crystal & space group & system & theory & remark & result & experimental value \\
\hline
GaCu2YO4 & No. 164 & on the lattice of ScCu2GaO4 & PBEsol & - & ε_∞ (isotropic average) 5.961; direction-averaged n(0) 2.441 & - \\
ZnTe & F-43m & - & PBE & doubtful & ε_∞ (isotropic average) 9.126 & electronic permittivity = 7.28 (300 K) \\
MgTe & Fm-3m & - & r2SCAN & - & ε_∞ (isotropic average) 7.504; direction-averaged n(0) 2.739; Δn (n_e − n_o) 0.000 & - \\
B1 PbTe & - & - & PBE & doubtful & ε_∞ (isotropic average) 26.95; direction-averaged n(0) 5.191 & electronic permittivity = 33 (300 K), refractive index = 5.66 (at 10000 nm, 300 K) \\
TlCl & No. 225 & - & PBE & - & ε_∞ (isotropic average) 4.044; direction-averaged n(0) 2.011; Δn (n_e − n_o) 0.000 & TlCl (CsCl type, Pm-3m): electronic permittivity = 5.1 (infrared reflectivity oscillator fit); TlCl (Pm-3m): refractive index = 2.247 (at 589 nm, 298 K) \\
ZrSiC2 & No. 156 & -1.6% biaxial strain in the (0001) plane & r²SCAN+D3(BJ)-ATM & doubtful & ε_∞ (isotropic average) 13.18; direction-averaged n(0) 3.631 & - \\
w-BN & - & - & PBE & - & ε_∞ (isotropic average) 4.543 & BN (cubic): electronic permittivity = 4.5 (polycrystal, 298 K, hot-pressed compact of crystallites, infrared reflectivity oscillator analysis) \\
rock-salt RbBr & No. 225 & - & revPBE & - & ε_∞ (isotropic average) 2.320; direction-averaged n(0) 1.523; Δn (n_e − n_o) 0.000 & electronic permittivity = 2.33, refractive index = 1.56 (at 488 nm) \\
zinc-blende BP & No. 216 & - & PBE+D3 & - & ε_∞ (isotropic average) 9.184; direction-averaged n(0) 3.031; Δn (n_e − n_o) 0.000 & electronic permittivity = 8.6 (zincblende), refractive index = 3.34 (at 458 nm, 298 K, Brewster angle) \\
MgO & F-43m & - & PBEsol & - & ε_∞ (isotropic average) 3.058; direction-averaged n(0) 1.749; Δn (n_e − n_o) 0.000 & MgO (periclase, Fm-3m): refractive index = 1.66 (at 4300 nm); MgO (phase not stated): electronic permittivity = 2.95 (optical frequencies) \\
AlSb & No. 216 & - & PBE & doubtful & ε_∞ (isotropic average) 12.04; direction-averaged n(0) 3.470 & electronic permittivity = 10.24, refractive index = 3.4 (zincblende, 300 K) \\
InScN2 & No. 123 & - & PBE & doubtful & ε_∞ (isotropic average) 10.70 & - \\
pseudocubic In2CdSe4 & - & -3.6% uniaxial strain along [100] & PBEsol & doubtful & ε_∞ (isotropic average) 8.170; direction-averaged n(0) 2.858 & - \\
vacancy-ordered double perovskite Cs2PbCl6 & Fm-3m & at 1.5 GPa & PBE & doubtful & ε_∞ (isotropic average) 3.433; direction-averaged n(0) 1.853 & - \\
AgAlO2 & Pna21 & +2.4% biaxial strain in the (010) plane, other dimensions held & PBEsol & doubtful & ε_∞ (isotropic average) 4.473; direction-averaged n(0) 2.115 & - \\
ZnGeN2 & No. 166 & - & PBEsol & doubtful & ε_∞ (isotropic average) 8.642; direction-averaged n(0) 2.940 & ZnGeN2 (alloy, P63mc): refractive index = 2.35 (film, at 632.8 nm, rutile prism coupling) \\